{"compound": "CoRh2Se2S2", "space_group": "Imma", "method": "r2SCAN+rVV10", "calculated energy gap [eV]": 0.00}
{"compound": "ordered PbS0.25Se0.5Te0.25", "space_group": "I-42m", "method": "LDA", "remark": "doubtful: the gap is so narrow that the bands may be inverted", "conduction-band effective mass [m0]": 0.44}
{"compound": "Al6 Pt1 Ru5", "space_group": "Cmmm", "method": "r2SCAN", "formation energy per atom [eV/atom]": -0.85}
{"compound": "ordered Rb2Na0.5Li0.5BP2", "space_group": "Cm", "method": "evGW0@r2SCAN", "strong optical absorption onset E_onset at 10 μm⁻¹ [eV]": 3.505, "589 nm reflectivity [%]": 14.70, "optical constant n at 589 nm": 2.244, "k (589 nm)": 0.000, "optical constant n at 193 nm": 1.860, "k (193 nm)": 1.091}
{"compound": "In4N2PSb", "space_group": "R3m", "method": "vdW-DF-C09", "density of states within about 0.2 eV of the Fermi energy [states/eV per atom]": 0.203}
{"compound": "ordered Hg0.6Zn0.4Se", "space_group": "Cm", "system": "+1% uniaxial strain along [100]", "method": "Stillinger-Weber (force field)", "cell volume per atom [Å³/atom]": 26.0}
{"compound": "Ge3 S1 Se5", "space_group": "P31m", "method": "HSEsol", "calculated energy gap [eV]": 0.43}
{"compound": "CsKSn2As2", "space_group": "P3m1", "method": "PET-OMat-S+D3(BJ) (machine-learned potential)", "lowest zone-centre optic mode frequency (negative when imaginary) [1/cm]": 36.37}
{"compound": "C5 W3 Zr3", "space_group": "Cm", "system": "+2% biaxial strain in the (001) plane", "method": "PBEsol", "density of states within about 0.4 eV of the Fermi energy [states/eV per atom]": 0.378, "strain energy per atom [meV per atom]": 13.03, "direction-averaged in-plane stress σ_ip (positive for tension) [GPa]": 8.672}
{"compound": "TaNbInGe", "space_group": "P-3m1", "method": "PBEsol", "crystal density [g/cc]": 10.15, "average nearest-neighbour interatomic distance [Å]": 2.649, "lattice constant a [Å]": 3.328, "c [Å]": 15.74, "mean distance d_avg of the 6 nearest atoms from the Ge site [Å]": 2.542}
{"compound": "Hf3 Pd4 Si4", "space_group": "Immm", "method": "HSE12", "density of states within about 0.4 eV of the Fermi energy [states/eV per atom]": 0.195}
{"compound": "In2 P1 Sr4", "space_group": "I4_1/amd", "method": "MACE-MPA-0 (machine-learned potential)", "remark": "without LO-TO splitting", "highest Γ-point phonon frequency [1/cm]": 273}
{"compound": "Co6 Ge4 Pt1", "space_group": "P3m1", "method": "HSE12", "density of states within about 0.4 eV of the Fermi energy [states/eV per atom]": 0.272, "spin polarization near E_F [%]": -12.59, "highest spin magnetic moment among all atomic sites [μ_B]": 2.128}
{"compound": "NbPt3", "space_group": "I4/mmm", "system": "-1.2% biaxial strain in the (001) plane", "method": "r2SCAN", "(001) out-of-plane strain [%]": 1.427}
{"compound": "MoWN4", "space_group": "P-6m2", "system": "+3% biaxial strain in the (11-20) plane", "method": "PBEsol", "harmonic average of the effective mass of holes over crystal directions [m0]": 0.428, "strain energy per atom [meV per atom]": 43.19, "direction-averaged in-plane stress σ_ip (positive for tension) [GPa]": 23.91}
{"compound": "C10H2I2O2S2", "space_group": "P2_1/c", "system": "at 3 GPa", "method": "r2SCAN+D4", "cell volume per atom [Å³/atom]": 13.9, "expt.": "C10H2I2O2S2 (P21/c) at ambient pressure: volume = 16.37 Å³/atom (93 K, diffraction)"}
{"compound": "CuHg2GaSe3S", "space_group": "Cm", "system": "Cm order with 50% unlike pairs", "method": "MACE-MPA-0 (machine-learned potential)", "energy relative to the Cm ordering with 67% unlike pairs [meV per atom]": -1.102}
{"compound": "Ag1 I1 Ni2 O6", "space_group": "R3", "system": "-2% biaxial strain in the (0001) plane", "method": "HSE06", "remark": "not the ground state", "highest spin magnetic moment among all atomic sites [μ_B]": 1.774, "strain energy per atom [meV per atom]": 8.040, "direction-averaged in-plane stress σ_ip (positive for tension) [GPa]": -5.633}
{"compound": "chalcopyrite AgGaS2", "space_group": "I-42d", "system": "-1.6% biaxial strain in the (100) plane", "method": "GW (G0W0@HSE06)", "calculated direct band gap [eV]": 2.610, "expt.": "unstrained AgGaS2 (I-42d): band gap = 2.7 eV (300 K, thermal gap)"}
{"compound": "O4 Rb3 Rh1", "space_group": "I4/mmm", "system": "on the lattice of Cs3RhO4", "method": "r2SCAN", "highest spin magnetic moment among all atomic sites [μ_B]": 0.935}
{"compound": "Ga1 Mg1 Pd4 Zn2", "space_group": "Cmmm", "system": "at 4 GPa", "method": "PBEsol", "calculated energy gap [eV]": 0.00}
{"compound": "Ni2CuSn", "space_group": "P4/mmm", "system": "on the lattice of Pd2CuSn", "method": "PBEsol", "bulk modulus [GPa]": 68}
{"compound": "Ga8Te5Se3", "space_group": "Pm", "system": "Pm order with 36% unlike pairs", "method": "PBEsol+D3(BJ)", "conduction-band effective mass [m0]": 0.14}
{"compound": "C5H6N2O5", "space_group": "P-1", "method": "evGW@r2SCAN", "calculated direct band gap [eV]": 6.045}